First-principles data

HISS predicts that PdCo3SiGe3 (space group Cm) (-0.8% biaxial strain in the (100) plane) has an electronic density of states near the Fermi level (within about 0.2 eV) of 0.208 states/eV per atom, a strain energy of 1.158 meV atom⁻¹ and a mean in-plane stress σ_∥ (positive = tensile) of -1.941 GPa.
PBEsol predicts that bismuth nickel oxide (BiNiO3) (space group Imma, No. 74) (remark: doubtful) has an enthalpy of formation of -1.05 eV per atom.
MS-PBEl gives Pd6SbTe2 (space group I4mm, No. 107) (+0.5% biaxial strain parallel to (001)) a calculated band-gap energy of 0.00 eV.
WC predicts that MgCd3ZnS3Se2 (space group P1) (P1 order with 47% unlike pairs) (remark: doubtful: it includes the strain energy of another functional's geometry) has an enthalpy of formation of -0.78 eV per atom.
As measured, Cs2HgSe2 (Pbam) has an optical gap of 3.0 eV (at an unstated temperature, by diffuse reflectance, on a powder). rVV10 predicts that Cs2HgSe2 (space group C2/m, No. 12) has a calculated direct band gap of 1.518 eV.
BEEF-vdW predicts that ReNb2WSe8 (space group Pmm2) has a calculated band-gap energy of 0.00 eV.
SG4 predicts that KBa2BiO5 (space group Immm, No. 71) has a calculated band-gap energy of 1.55 eV.
Experiment gives LiBr (Fm-3m) at ambient pressure a volume of 20.81 Å³/atom (diffraction). PET-OMat-S (machine-learned potential) predicts that wurtzite lithium bromide (1.5 GPa) has an atomic volume of 23.9 Å³ per atom.
PBEsol+SOC gives Hf2Mn4Al3 (space group P-3m1) (spins alternating (11-20) planes) an electronic density of states near the Fermi level (within about 0.4 eV) of 0.883 states/eV per atom, a maximum spin magnetic moment on a single atom of 1.483 μB, a highest atom-resolved orbital moment m_L in absolute value of 0.007 μB and a total energy relative to the ferromagnetically initialized calculation of 32.31 meV per Mn atom.
r2SCAN predicts that Ti3Co7 (space group C2/m, No. 12) (2.5 GPa) has an electronic density of states near the Fermi level (within about 0.2 eV) of 0.873 states/eV per atom.
r2SCAN+D3(BJ) gives Y2GeBr2 (space group P-3m1) an atomic volume of 28.8 Å³ per atom.
MACE-MPA-0 (machine-learned potential) gives Ti5Mg4 (space group I4/mmm) a lowest optical-branch frequency at the BZ center (negative for an imaginary mode) of -121.0 cm^-1.
HSE06+D3(BJ) predicts that C10H6N2O4 (space group P-1, No. 2) (3 GPa) has a calculated direct band gap of 2.845 eV.
mBEEF predicts that C30H12O4 (space group P-1, No. 2) (remark: doubtful) has a m_e* of 3.18 m_e.
In the lab, MnCo2Si (Fm-3m) shows a volume of 11.09 Å³/atom (diffraction). r2SCAN predicts that full-Heusler MnCo2Si has an atomic volume of 10.9 Å³ per atom.
M08-SO predicts that Cu3AgZn2Si2S8 (space group C2, No. 5) has a calculated direct band gap of 4.787 eV.
r2SCAN gives Ca2Ag2PbSn3 (space group Cm, No. 8) (0.5 GPa) a bulk modulus of 50 GPa.
optPBE-vdW gives Y3MnAl3Si2 (space group P-62m, No. 189) an electronic density of states near the Fermi level (within about 0.2 eV) of 0.568 states/eV per atom, a spin polarisation near the Fermi level of -54.49 % and a maximum spin magnetic moment on a single atom of 2.088 μB.
vdW-DF3-opt2 gives YZnSn (space group P63/mmc) (-0.5% biaxial strain in the (0001) plane) a calculated band-gap energy of 0.00 eV.
PET-MAD-S 1.6 (machine-learned potential) predicts that SrMgSb (space group I4/mmm, No. 139) has an enthalpy of formation of -0.86 eV per atom.
As measured, AlFe (Pm-3m) has an ordered moment of 0 μB (for Fe). LDA gives AlFe (space group Pm-3m, No. 221) an electronic density of states near the Fermi level (within about 0.4 eV) of 1.238 states/eV per atom, a spin polarisation near the Fermi level of -47.80 % and a maximum spin magnetic moment on a single atom of 0.653 μB.
MS-B86bl gives Ca5Au4In (space group P4/mmm, No. 123) (remark: doubtful: it includes the strain energy of another functional's geometry) an enthalpy of formation of -0.68 eV per atom.
r2SCAN+rVV10 predicts that InGa4As3Sb2 (space group R3m, No. 160) has an electronic density of states near the Fermi level (within about 0.2 eV) of 0.022 states/eV per atom.
r2SCAN+rVV10 gives Pb2In2S3Po2 (space group P-3m1) a mass density of 7.541 g/cc, an avg. NN distance r_NN of 2.935 Å, a lattice parameter a of 4.192 Å, a unit cell dimension c of 16.76 Å and an average In-site bond length (6 nearest neighbors) of 2.923 Å.